Calculated properties

| Compound | Symmetry | Case | Theory | Remark | Result | expt. |
|---|---|---|---|---|---|---|
| P$_2$TaZr | P3m1 | at a pressure of 6 GPa | LDA | - | volume 19.3 Å³ per atom | - |
| Co$_3$RuSi$_8$ | Cmmm | biaxially strained by -2.25% in the (001) plane, cell otherwise fixed | GFN1-xTB (tight binding) | - | energy relative to the unstrained cell 16.72 meV/atom; mean in-plane stress, positive in tension -8.912 GPa | - |
| Ba$_3$Hf$_2$O$_9$Zr | P4/mmm | - | LDA | - | bulk modulus 183 GPa | - |
| Mn$_3$NV | Pm-3m | - | revPBE | doubtful | density of states within about 0.2 eV of the Fermi level 0.657 states/eV per atom | - |
| Pb$_3$SeSi | P3m1 | - | PBE | - | volume 31.5 Å³ per atom | - |
| AgMn$_6$O$_{12}$V | R-3 | - | PBE+U | - | lattice constant a 10.63 Å; lattice constant c 6.513 Å | - |
| NaCl-type zinc(II) sulfide | - | - | r²SCAN | doubtful: the gap is so narrow that the bands may be crossed or inverted | calculated band gap 0.13 eV | ZnS (F-43m): band gap = 3.7 eV (295 K, optical transmission) |
| Sr2HfTiO6 | Pmm2 | - | PBE | - | mean electron mass 1.51 electron masses | - |
| LN (LiNbO$_3$) | Cmcm | - | PET-OMAD-S (machine-learned potential) | - | volume 13.8 Å³ per atom | LiNbO3 (R3c): volume = 10.62 Å³/atom (diffraction) |
| Al$_3$As$_4$Ga | Cm | Cm chemical order, 46% hetero-pairs | r²SCAN | doubtful: it includes the strain energy of another functional's geometry | energy relative to the Cm order with 42% unlike pairs 0.226 meV/atom | - |
| CdNi3O4 | C2/m | +0.75% shear strain between [100] and [001] | PBEsol | - | density of states within about 0.4 eV of the Fermi level 0.353 states/eV per atom; largest spin moment on one atom 1.439 μB; energy relative to the unstrained cell 0.030 meV/atom; shear stress 0.023 GPa | - |
| GeMoPt | I4mm | - | PBEsol | - | volume 15.2 Å³ per atom | - |
| Ni$_2$O$_2$Se | I4$_1$md | at a pressure of 4.5 GPa | LDA | - | density of states within about 0.2 eV of the Fermi level 0.864 states/eV per atom; spin polarisation near the Fermi level 21.91 %; largest spin moment on one atom 0.685 μB | - |
| HfZrBi2Br2 | - | sheet | PBE | - | density of states within about 0.2 eV of the Fermi level 0.512 states/eV per atom | - |
| Hf$_3$O$_8$Zr | Amm2 | +3.38% shear, axes [010] and [100] | PBEsol | doubtful | hole mass (harmonic mean over directions) 1.182 m_e | - |
| Ag$_2$MnSi | Fm-3m | - | LDA | - | density of states within about 0.2 eV of the Fermi level 0.381 states/eV per atom; mean Fermi velocity 6.022 10⁵ m/s; spin polarisation near the Fermi level -29.92 %; largest spin moment on one atom 3.560 μB | - |
| yttrium monoaluminate (YAlO$_3$) | R-3c | biaxially strained by +2.25% in the (0001) plane, cell otherwise fixed | PBEsol | - | calculated smallest direct gap 4.774 eV | - |
| In$_3$N$_8$Sc$_4$Y | Pm | -0.8% equibiaxial strain in (001) | r²SCAN | - | volume 12.2 Å³ per atom | - |
| Mo2S3Se | - | sheet, +1.5% uniaxial strain along a shortest lattice vector, other dimensions held | r²SCAN | - | hole mass (harmonic mean over directions) 2.357 m_e; energy relative to the unstrained cell 2.540 meV/atom; uniaxial stress, positive in tension 1.917 N/m | - |
| FeNbO$_6$Sn$_2$ | P4/mmm | at a pressure of 6 GPa | WC | - | volume 11.8 Å³ per atom | - |
| AsIn$_2$N | P3m1 | +0.5% equibiaxial strain in (0001) | PBEsol | - | lattice constant a 3.885 Å; lattice constant c 6.556 Å; density 6.174 g/cm³; mean distance to the nearest neighbour 2.295 Å; shortest distance from In to its first shell of neighbours 2.164 Å; longest distance from In to its first shell of neighbours 2.305 Å | - |
| Ba$_2$O$_6$SnTi | P4/mmm | uniaxial strain ε = +1% along [100] | PBE | - | lattice constant c 8.177 Å; density 6.382 g/cm³; mean distance to the nearest neighbour 2.192 Å; shortest distance from Ti to its first shell of neighbours 1.964 Å; longest distance from Ti to its first shell of neighbours 2.080 Å; mean transverse strain -0.249 % | - |
| Sc3GaO6 | R3 | - | PBE | doubtful | hole mass (harmonic mean over directions) 1.278 m_e | - |
| BiNbO$_6$Sn$_2$ | - | isolated sheet, under an in-plane biaxial strain of +3.2% | BLYP | - | electron affinity 2.63 eV | - |
| ScY | R-3m | - | WC | - | calculated band gap 0.00 eV | - |
| Al$_8$RbY | C2/m | - | PET-OMAD-S (machine-learned potential) | - | bulk modulus 56 GPa | - |
| diarsenic pentaselenide (As$_2$Se$_5$) | Fdd2 | - | PET-OMAD-S (machine-learned potential) | without LO-TO splitting | top optical phonon 282 cm⁻¹ | - |
| C$_6$Si$_5$Sn | P3m1 | - | r²SCAN | doubtful: it includes the strain energy of another functional's geometry | energy of formation -0.07 eV per atom | - |
| europium monosulfide (EuS) | Fm-3m | - | r²SCAN | doubtful: it includes the strain energy of another functional's geometry | energy of formation -2.46 eV per atom | formation enthalpy = -106.7 kcal/mol (298 K) |
| Bi$_2$GeTe$_4$ | R3m | - | r2SCAN+rVV10 | - | volume 32.7 Å³ per atom | Bi2GeTe4 (R-3m): volume = 29.61 Å³/atom (diffraction) |
| In2AlP2Sb | I-4m2 | -0.75% biaxial strain in the (001) plane | PBE | - | lattice constant a 4.223 Å; lattice constant c 18.18 Å; density 4.509 g/cm³; mean distance to the nearest neighbour 2.550 Å; shortest distance from Al to its first shell of neighbours 2.443 Å; longest distance from Al to its first shell of neighbours 2.443 Å | - |
| TaNbP2 | P4/mmm | - | PBE | - | volume 16.2 Å³ per atom | - |